Computed values

## monoclinic Pt3PdGeSi3 in Pm, +1.5% biaxial strain parallel to (100)
vdW-DF2 results
computed band gap: 0.00 eV

## Cs2Zn2Cl3Br3 in P-6m2, +1.2% biaxial strain in the (10-10) plane
DFT (PBE) results
volume: 32.5 Å³ per atom

## trigonal In3GaSe3S in P3m1
PBE+D3(BJ) results
remark: without LO-TO splitting
highest zone-center phonon frequency: 277 cm⁻¹

## rhombohedral GeGa2S4 in R-3m
rev-vdW-DF2 results
lattice constant a: 3.620 Å
lattice constant c: 35.52 Å
density: 4.205 g/cm³
mean distance to the nearest neighbour: 2.479 Å
shortest distance from S to its first shell of neighbours: 2.371 Å
longest distance from S to its first shell of neighbours: 2.697 Å

## hexagonal MoTaS4 in P-6m2, at the lattice parameters of MoReS4
DFT (LDA) results
density of states within about 0.2 eV of the Fermi level: 0.395 states/eV per atom

## trigonal Cd2STe in P3m1
MACE-MPA-0 (machine-learned potential) results
volume: 31.5 Å³ per atom

## Ga2AlBAs4 in Pm, +1.5% uniaxial strain along [100], other dimensions held
MACE-MPA-0 (machine-learned potential) results
energy relative to the unstrained cell: 1.724 meV/atom
uniaxial stress, positive in tension: 1.730 GPa

## orthorhombic HfZr3S8 in Amm2
DFT (PBEsol) results
remark: doubtful
hole mass (harmonic mean over directions): 0.349 m_e

## Ta2O5 in Pbam
DFT (PBEsol) results
computed smallest direct gap: 2.938 eV
lab value: Ta2O5 (Amm2): band gap = 4.0 eV (powder, diffuse reflectance)

## tetragonal titania (TiO2) in P42/nmc, at the lattice parameters of HfO2
DFT (PBE) results
hole mass (harmonic mean over directions): 1.372 m_e
lab value: unstrained TiO2 (anatase, I41/amd): hole mass = 0.8 m_e

## orthorhombic NbRu3O8 in Cmmm
DFT (PBE) results
lattice constant a: 6.683 Å
lattice constant b: 6.783 Å
lattice constant c: 5.811 Å
density: 6.607 g/cm³
mean distance to the nearest neighbour: 1.968 Å
shortest distance from Ru to its first shell of neighbours: 1.892 Å

## orthorhombic GeHfO3 in Amm2
DFT (PBEsol) results
formation energy: -2.41 eV per atom

## tetragonal Cu3In3Sn2 in P4mm
PET-OMAD-S (machine-learned potential) results
volume: 19.5 Å³ per atom

## aluminum arsenide (AlAs), +2% biaxial strain parallel to (111)
GW (G0W0@PBE) results
computed band gap: 1.91 eV
lab value: unstrained AlAs (F-43m): band gap = 2.13 eV (indirect)

## chalcopyrite AgGaS2 in I-42d
HSE06@PBE results
computed band gap: 2.15 eV
lab value: band gap = 2.7 eV (77 K, photoluminescence excitation)

## orthorhombic cadmium selenate (CdSeO4) in Cmcm
DFT (PBE) results
mean electron effective mass: 0.35 electron masses